First-principles data

NbN (space group P-62m) by PBEsol -> electronic DOS in a window of about ±0.2 eV centered on the Fermi energy 0.143 states/eV per atom
TaOTe (space group Pmn2<sub>1</sub>) by r2SCAN -> electronic DOS in a window of about ±0.2 eV centered on the Fermi energy 0.595 states/eV per atom
SnS (space group P6<sub>3</sub>mc) by r2SCAN+rVV10 (remark: doubtful: it relaxed to a cell whose proportions differ from the given one's by over 8%) -> electronic DOS in a window of about ±0.2 eV centered on the Fermi energy 0.040 states/eV per atom
Co<sub>2</sub>Ni<sub>2</sub>GeSi<sub>3</sub> (space group Pm), -1.5% biaxial (001) strain at constant perpendicular cell length by PBE -> electronic DOS in a window of about ±0.2 eV centered on the Fermi energy 0.368 states/eV per atom, total energy per atom referenced to zero strain 7.659 meV per atom, mean in-plane stress σ<sub>∥</sub> (positive = tensile) -6.610 GPa
SrMn<sub>2</sub>As<sub>2</sub> (space group P-3m1), (0001)-plane biaxial strain: -2% by r2SCAN (remark: not the ground state) -> electronic DOS in a window of about ±0.2 eV centered on the Fermi energy 0.724 states/eV per atom, electron spin polarization in an energy window around E<sub>F</sub> -27.31 %, maximum local spin moment 3.074 Bohr magnetons [observed: unstrained SrMn2As2 (trigonal CaAl2Si2-type, P-3m1): ordered moment = 3.6 μB (for Mn, neutron diffraction)]
RuCo (space group R-3m), +5.4% shear strain between [11-20] and [1-100] by PBEsol (remark: not the ground state) -> electronic DOS in a window of about ±0.2 eV centered on the Fermi energy 1.375 states/eV per atom, average v<sub>F</sub> 4.054 10⁵ m/s, electron spin polarization in an energy window around E<sub>F</sub> -8.37 %, maximum local spin moment 0.909 Bohr magnetons, total energy per atom referenced to zero strain 19.31 meV per atom, shearing stress 9.484 GPa
GeSn3 (space group C2/m), at 2 GPa by PBEsol -> electronic DOS in a window of about ±0.2 eV centered on the Fermi energy 0.069 states/eV per atom
AuCuSn<sub>8</sub> (space group C222), +3% shear deformation between [100] and [001] by PBEsol+SOC (remark: doubtful) -> electronic DOS in a window of about ±0.2 eV centered on the Fermi energy 0.450 states/eV per atom
ordered Hf<sub>0.25</sub>Zr<sub>0.75</sub>N (space group R-3m), uniaxial [0001] strain of -1.5% by PBEsol -> electronic DOS in a window of about ±0.2 eV centered on the Fermi energy 0.300 states/eV per atom, σ (uniaxial, tension positive) -5.052 GPa
K<sub>4</sub>Sb<sub>3</sub>Br<sub>3</sub> (space group Cm) by SCAN -> electronic DOS in a window of about ±0.2 eV centered on the Fermi energy 0.339 states/eV per atom
TiGeSi (space group F222) by MS2 -> electronic DOS in a window of about ±0.2 eV centered on the Fermi energy 0.346 states/eV per atom
RuIrCo<sub>2</sub> (space group C2/m) by PBEsol -> electronic DOS in a window of about ±0.2 eV centered on the Fermi energy 1.443 states/eV per atom, average v<sub>F</sub> 3.307 10⁵ m/s, electron spin polarization in an energy window around E<sub>F</sub> -7.96 %, maximum local spin moment 1.254 Bohr magnetons
CaHgH<sub>3</sub> (space group R3c) by r2SCAN -> electronic DOS in a window of about ±0.2 eV centered on the Fermi energy 0.176 states/eV per atom
Ag<sub>4</sub>SrCS (space group P-6m2), cell parameters taken from Na<sub>4</sub>SrCS by LAK -> electronic DOS in a window of about ±0.2 eV centered on the Fermi energy 0.178 states/eV per atom
NiCuAl<sub>2</sub> (space group P2/m), (001)-plane biaxial strain: +1% by r2SCAN -> electronic DOS in a window of about ±0.2 eV centered on the Fermi energy 0.346 states/eV per atom, average v<sub>F</sub> 7.007 10⁵ m/s
ordered Hf<sub>0.5</sub>Zr<sub>0.5</sub>Ge (space group P4/mmm) by PBE -> electronic DOS in a window of about ±0.2 eV centered on the Fermi energy 0.246 states/eV per atom, average v<sub>F</sub> 4.059 10⁵ m/s, Voigt–Reuss–Hill shear modulus 48.13 GPa, modulus of elasticity (Hill average) 126.5 GPa, elastic stiffness c11 176.4 GPa, elastic stiffness c12 127.2 GPa
RuBi2 (space group Pnnm), on the lattice of RuSb2 by PBEsol -> electronic DOS in a window of about ±0.2 eV centered on the Fermi energy 0.157 states/eV per atom, Voigt–Reuss–Hill shear modulus 71.41 GPa, modulus of elasticity (Hill average) 189.3 GPa, isotropic Poisson ratio (VRH) 0.326, longitudinal sound speed in the polycrystalline material 4.495 km/s, polycrystalline transverse sound velocity 2.284 km/s
RuSi (space group P63/mmc), started as NiAs type by LDA -> electronic DOS in a window of about ±0.2 eV centered on the Fermi energy 0.530 states/eV per atom, energy relative to the P213 phase 267.6 meV per atom
ZrSe (space group P63/mmc), on the lattice of ZrTe by r2SCAN -> electronic DOS in a window of about ±0.2 eV centered on the Fermi energy 0.510 states/eV per atom
WNb<sub>5</sub> (space group P2/m) by rSCAN -> electronic DOS in a window of about ±0.2 eV centered on the Fermi energy 1.161 states/eV per atom
AgCu<sub>4</sub>NiSn<sub>2</sub> (space group Amm2), (100)-plane biaxial strain: +1% by PBEsol -> electronic DOS in a window of about ±0.2 eV centered on the Fermi energy 0.391 states/eV per atom, mean in-plane stress σ<sub>∥</sub> (positive = tensile) 1.466 GPa
FePtNi<sub>6</sub> (space group P4/mmm), (001)-plane biaxial strain: +3% by PBEsol (remark: doubtful) -> electronic DOS in a window of about ±0.2 eV centered on the Fermi energy 1.296 states/eV per atom, electron spin polarization in an energy window around E<sub>F</sub> -61.62 %, maximum local spin moment 2.809 Bohr magnetons, total energy per atom referenced to zero strain 14.85 meV per atom
MoFe (space group Cmme), [100] axis strained by +2%, remaining dimensions unchanged by LDA -> electronic DOS in a window of about ±0.2 eV centered on the Fermi energy 0.786 states/eV per atom, electron spin polarization in an energy window around E<sub>F</sub> -3.87 %, maximum local spin moment 2.191 Bohr magnetons
Ta<sub>2</sub>Nb<sub>2</sub>WSi<sub>5</sub> (space group R-3m) by PBEsol -> electronic DOS in a window of about ±0.2 eV centered on the Fermi energy 0.631 states/eV per atom
ordered HfSi<sub>0.5</sub>Ge<sub>0.5</sub> (space group Pmmm), cell parameters taken from Ti<sub>2</sub>SiGe by LDA -> electronic DOS in a window of about ±0.2 eV centered on the Fermi energy 0.325 states/eV per atom
RhCu (space group P-6m2) by LDA -> electronic DOS in a window of about ±0.2 eV centered on the Fermi energy 1.448 states/eV per atom, average v<sub>F</sub> 2.724 10⁵ m/s, electron spin polarization in an energy window around E<sub>F</sub> -9.49 %, maximum local spin moment 0.224 Bohr magnetons
Co<sub>6</sub>PtNi (space group P-6m2), uniaxial [0001] strain of -1.6% by PBEsol -> electronic DOS in a window of about ±0.2 eV centered on the Fermi energy 0.693 states/eV per atom, electron spin polarization in an energy window around E<sub>F</sub> -51.72 %, maximum local spin moment 1.680 Bohr magnetons, total energy per atom referenced to zero strain 3.588 meV per atom, σ (uniaxial, tension positive) -6.341 GPa
AgSn (space group P6<sub>3</sub>/mmc) by LDA -> electronic DOS in a window of about ±0.2 eV centered on the Fermi energy 0.352 states/eV per atom, average v<sub>F</sub> 11.46 10⁵ m/s, energy relative to the P3m1 phase -105.5 meV per atom
MgIr<sub>2</sub>Sn (space group Fm-3m), cell parameters taken from MgNi<sub>2</sub>Sn by LAK -> electronic DOS in a window of about ±0.2 eV centered on the Fermi energy 0.309 states/eV per atom, average v<sub>F</sub> 4.152 10⁵ m/s
Pd (space group Fm-3m), +1% biaxial strain in the (001) plane by MS2 -> electronic DOS in a window of about ±0.2 eV centered on the Fermi energy 1.921 states/eV per atom, average v<sub>F</sub> 3.115 10⁵ m/s
TaNbCN (space group P4/mmm), +2.4% biaxial (100) strain at constant perpendicular cell length by BLYP -> electronic DOS in a window of about ±0.2 eV centered on the Fermi energy 0.465 states/eV per atom, average v<sub>F</sub> 7.352 10⁵ m/s, total energy per atom referenced to zero strain 25.47 meV per atom, mean in-plane stress σ<sub>∥</sub> (positive = tensile) 14.19 GPa
Fe<sub>3</sub>Ge (space group Pm-3m), uniaxial [110] strain of -1% by PBEsol -> electronic DOS in a window of about ±0.2 eV centered on the Fermi energy 0.756 states/eV per atom, average v<sub>F</sub> 2.397 10⁵ m/s, electron spin polarization in an energy window around E<sub>F</sub> -62.36 %, maximum local spin moment 2.114 Bohr magnetons, total energy per atom referenced to zero strain 0.802 meV per atom, σ (uniaxial, tension positive) -2.161 GPa [observed: unstrained Fe3Ge (Pm-3m): ordered moment = 2.2 μB (for Fe, magnetization and Mossbauer spectroscopy)]